Computed values

compound & space group & case & method & result & experiment \\
\hline
Ni6CuAl intermetallic & P4/mmm & - & PBEsol & unit cell dimension a 3.502 Å; unit cell dimension c 7.013 Å; mass density 8.548 g cm⁻³; average nearest-neighbor distance ⟨dNN⟩ 2.470 Å; shortest Cu nearest-neighbour distance 2.468 Å; distance from Cu to its farthest first-shell neighbor 2.476 Å & - \\
GeSiCSn & Pmn2_1 & +3% strain applied along the [100] axis & PBEsol & unit cell dimension a 3.192 Å; lattice parameter b 8.637 Å; unit cell dimension c 4.922 Å; mass density 5.663 g cm⁻³; average nearest-neighbor distance ⟨dNN⟩ 2.138 Å; shortest Si nearest-neighbour distance 1.860 Å & - \\
CrCS & Pmn2_1 & -1% strain applied along the [001] axis & PBEsol & unit cell dimension a 2.894 Å; lattice parameter b 5.252 Å; unit cell dimension c 4.230 Å; mass density 4.962 g cm⁻³; average nearest-neighbor distance ⟨dNN⟩ 1.797 Å; shortest S nearest-neighbour distance 1.712 Å & - \\
TiTaSiGe & Pmmm & -1.5% isotropic strain within the (001) plane & PBEsol & unit cell dimension a 3.518 Å; lattice parameter b 4.537 Å; unit cell dimension c 7.659 Å; mass density 8.953 g cm⁻³; average nearest-neighbor distance ⟨dNN⟩ 2.581 Å; shortest Si nearest-neighbour distance 2.569 Å & - \\
neodymium cadmium cobalt germanide (Nd2CdCo4Ge4) & Cmcm & - & PBE & unit cell dimension a 10.27 Å; lattice parameter b 6.899 Å; unit cell dimension c 10.91 Å & - \\
AlB5N6 & P-6m2 & - & rVV10 & unit cell dimension a 2.653 Å; unit cell dimension c 19.91 Å; mass density 2.259 g cm⁻³; average nearest-neighbor distance ⟨dNN⟩ 1.531 Å & - \\
RuRh intermetallic & C2/m & -1.6% isotropic strain within the (100) plane & PBE & unit cell dimension a 9.018 Å; lattice parameter b 2.649 Å; unit cell dimension c 4.608 Å; mass density 12.49 g cm⁻³; average nearest-neighbor distance ⟨dNN⟩ 2.638 Å; shortest Ru nearest-neighbour distance 2.638 Å & - \\
Li4AgInSn2 intermetallic & R-3m & -1.5% strain applied along the [11-20] axis & PBE & unit cell dimension a 4.746 Å; unit cell dimension c 23.17 Å; mass density 5.454 g cm⁻³; average nearest-neighbor distance ⟨dNN⟩ 2.831 Å; shortest Ag nearest-neighbour distance 2.837 Å; distance from Ag to its farthest first-shell neighbor 2.882 Å & - \\
ScInN2 & Pmn21 & +0.8% uniaxial strain along [001] & r2SCAN & unit cell dimension a 3.491 Å; lattice parameter b 6.916 Å; unit cell dimension c 4.973 Å; mass density 5.194 g cm⁻³; average nearest-neighbor distance ⟨dNN⟩ 2.113 Å; shortest N nearest-neighbour distance 2.095 Å & - \\
InGa2N3 & P3m1 & - & PBE & unit cell dimension a 3.330 Å; unit cell dimension c 8.220 Å; mass density 6.231 g cm⁻³; average nearest-neighbor distance ⟨dNN⟩ 1.991 Å & - \\
Ge2ScSb3Se8 & C222 & - & PBEsol & unit cell dimension a 7.907 Å; lattice parameter b 11.07 Å; unit cell dimension c 7.916 Å; mass density 5.692 g cm⁻³; average nearest-neighbor distance ⟨dNN⟩ 2.735 Å & - \\
Fe6CoPt intermetallic & P4/mmm & -2% strain applied along the [110] axis & PBE & unit cell dimension a 4.084 Å; unit cell dimension c 5.878 Å; mass density 9.980 g cm⁻³; average nearest-neighbor distance ⟨dNN⟩ 2.494 Å; shortest Co nearest-neighbour distance 2.471 Å; distance from Co to its farthest first-shell neighbor 2.471 Å & - \\
scandium indium nitride (Sc7InN8) & P2/m & pressurized to 12 GPa & PBE & unit cell dimension a 5.462 Å; lattice parameter b 3.159 Å; unit cell dimension c 10.44 Å; mass density 5.066 g cm⁻³; average nearest-neighbor distance ⟨dNN⟩ 2.210 Å; shortest Sc nearest-neighbour distance 2.178 Å & - \\
MgZnO2 & P3m1 & -2% biaxial strain in the (0001) plane & LDA & unit cell dimension a 3.163 Å; unit cell dimension c 15.60 Å; mass density 4.487 g cm⁻³; average nearest-neighbor distance ⟨dNN⟩ 1.938 Å; shortest Zn nearest-neighbour distance 1.941 Å; distance from Zn to its farthest first-shell neighbor 1.952 Å & - \\
W4Se7S & Cm & - & PBE+D3(BJ) & unit cell dimension a 26.07 Å; lattice parameter b 3.264 Å; unit cell dimension c 5.652 Å; mass density 9.336 g cm⁻³; average nearest-neighbor distance ⟨dNN⟩ 2.503 Å; lattice angle β of the conventional cell 102.5 degrees & - \\
ε-InSe & - & -1% isotropic strain within the (0001) plane & PBE+D3(BJ) & unit cell dimension a 3.984 Å; unit cell dimension c 16.68 Å; mass density 5.614 g cm⁻³; average nearest-neighbor distance ⟨dNN⟩ 2.646 Å; shortest In nearest-neighbour distance 2.646 Å; distance from In to its farthest first-shell neighbor 2.780 Å & unstrained InSe (P-6m2): a = 4.005, c = 16.64 Å (X-ray diffraction); unstrained InSe (rhombohedral, R3m): density 5.53 g/cm³ \\
InAlAsSb & Pmm2 & - & PBE & unit cell dimension a 4.348 Å; lattice parameter b 4.397 Å; unit cell dimension c 6.206 Å; mass density 4.737 g cm⁻³; average nearest-neighbor distance ⟨dNN⟩ 2.617 Å & - \\
Zn2GeSiN4 & P21 & +3% biaxial strain in the (001) plane & PBEsol & unit cell dimension a 5.505 Å; lattice parameter b 5.255 Å; unit cell dimension c 6.211 Å; mass density 5.314 g cm⁻³; average nearest-neighbor distance ⟨dNN⟩ 1.860 Å; shortest Ge nearest-neighbour distance 1.858 Å & - \\
In2TeS & Fmmm & +1% isotropic strain within the (100) plane & r2SCAN & unit cell dimension a 6.956 Å; lattice parameter b 11.87 Å; unit cell dimension c 11.89 Å; mass density 5.268 g cm⁻³; average nearest-neighbor distance ⟨dNN⟩ 2.826 Å; shortest S nearest-neighbour distance 2.504 Å & - \\
HfTiO4 & I41md & +0.75% biaxial strain in the (001) plane & PBEsol & unit cell dimension a 6.732 Å; unit cell dimension c 6.136 Å; mass density 6.935 g cm⁻³; average nearest-neighbor distance ⟨dNN⟩ 1.971 Å; shortest Ti nearest-neighbour distance 1.943 Å; distance from Ti to its farthest first-shell neighbor 2.046 Å & unstrained HfTiO4 (Pbcn): density 7.21 g/cm³ \\
Ga5As2Sb3 & R3m & +1.5% strain applied along the [0001] axis & PBE & unit cell dimension a 4.261 Å; unit cell dimension c 52.98 Å; mass density 5.166 g cm⁻³; average nearest-neighbor distance ⟨dNN⟩ 2.588 Å; shortest As nearest-neighbour distance 2.503 Å; distance from As to its farthest first-shell neighbor 2.579 Å & - \\
europium zinc silicide (Eu4Zn3Si5) & P-6m2 & - & PBE+U & unit cell dimension a 4.223 Å; unit cell dimension c 17.89 Å & - \\
V6Ga2Si3 & Ibam & - & PBE & unit cell dimension a 7.573 Å; lattice parameter b 16.25 Å; unit cell dimension c 4.875 Å & - \\
polar orthorhombic HfO2 & Pca2_1 & -1.5% isotropic strain within the (001) plane & PBEsol & unit cell dimension a 5.127 Å; lattice parameter b 4.923 Å; unit cell dimension c 5.072 Å; mass density 10.92 g cm⁻³; average nearest-neighbor distance ⟨dNN⟩ 2.041 Å; shortest Hf nearest-neighbour distance 2.011 Å & unstrained HfO2 (phase not stated): density 10.2 g/cm³ \\
Co2OS & R-3m & (0001)-layered antiferromagnetic order & PBEsol & unit cell dimension a 2.900 Å; unit cell dimension c 17.04 Å; mass density 6.661 g cm⁻³; average nearest-neighbor distance ⟨dNN⟩ 2.159 Å & - \\
ZrSi3C4 & P3m1 & - & PBE & unit cell dimension a 3.197 Å; unit cell dimension c 10.77 Å; mass density 3.892 g cm⁻³; average nearest-neighbor distance ⟨dNN⟩ 1.938 Å & - \\
PtCo3Ge2Si2 & Pm & pressurized to 3 GPa & r2SCAN & unit cell dimension a 5.272 Å; lattice parameter b 3.248 Å; unit cell dimension c 5.995 Å; mass density 9.272 g cm⁻³; average nearest-neighbor distance ⟨dNN⟩ 2.310 Å; shortest Pt nearest-neighbour distance 2.420 Å & - \\
Nb6AsP5 & Imm2 & +1.6% strain applied along the [010] axis & PBEsol & unit cell dimension a 3.324 Å; lattice parameter b 10.16 Å; unit cell dimension c 11.29 Å; mass density 6.856 g cm⁻³; average nearest-neighbor distance ⟨dNN⟩ 2.521 Å; shortest Nb nearest-neighbour distance 2.490 Å & - \\
calcium cadmium zinc oxide (CaCdZn2O4) & Amm2 & +1.5% isotropic strain within the (010) plane & PBEsol & unit cell dimension a 3.486 Å; lattice parameter b 7.757 Å; unit cell dimension c 8.787 Å; mass density 4.854 g cm⁻³; average nearest-neighbor distance ⟨dNN⟩ 2.035 Å; shortest Zn nearest-neighbour distance 1.981 Å & - \\
KNbSe3 & R3m & at 1.5 GPa & r2SCAN & unit cell dimension a 7.162 Å; unit cell dimension c 9.025 Å; mass density 4.583 g cm⁻³; average nearest-neighbor distance ⟨dNN⟩ 2.620 Å; shortest Nb nearest-neighbour distance 2.380 Å; distance from Nb to its farthest first-shell neighbor 2.380 Å & - \\
Rb2SiF6 & Fm-3m & +0.5% strain applied along the [111] axis & PBEsol & unit cell dimension a 8.412 Å; mass density 3.493 g cm⁻³; average nearest-neighbor distance ⟨dNN⟩ 1.990 Å; shortest Rb nearest-neighbour distance 2.994 Å; distance from Rb to its farthest first-shell neighbor 3.009 Å; average transverse strain -0.163 % & unstrained Rb2SiF6 (Fm-3m): density 3.3383 g/cm³ (293 K); unstrained Rb2SiF6 (J1_1 (K2PtCl6 type), Fm-3m): a = 8.47 Å (diffraction) \\
aluminum gallium nitride (Al4GaN5) & R3m & -1.6% isotropic strain within the (0001) plane & PBEsol & unit cell dimension a 3.063 Å; unit cell dimension c 38.36 Å; mass density 3.960 g cm⁻³; average nearest-neighbor distance ⟨dNN⟩ 1.884 Å; shortest Ga nearest-neighbour distance 1.908 Å; distance from Ga to its farthest first-shell neighbor 1.947 Å & - \\